First-principles data

| Compound | Space group | System | Functional | Remark | Calculated smallest direct gap [eV] | lab value |
|---|---|---|---|---|---|---|
| GeC | P63/mmc | sheet, 1 layer | HSE06@PBE | - | 2.842 | - |
| ordered Mg0.5Zn0.5O(11-20) slab | #160 | 6.5 Å film | HSE06@PBE | - | 3.883 | Mg0.5Zn0.5O (alloy, P63mc): band gap = 4.5 eV (film) |
| thortveitite-type Mg2As2O7(110) slab | #12 | 10.2 Å film | HSE06@PBE | doubtful: the cells may differ in a second way, such as a distortion that only some of them made, so their differences needn't come from the stated change | 5.507 | - |
| Ag2Se(100) slab | #63 | 6.9 Å film | HSE06@PBE | - | 2.094 | bulk Ag2Se (P212121): band gap = 0.08 eV (293 K) |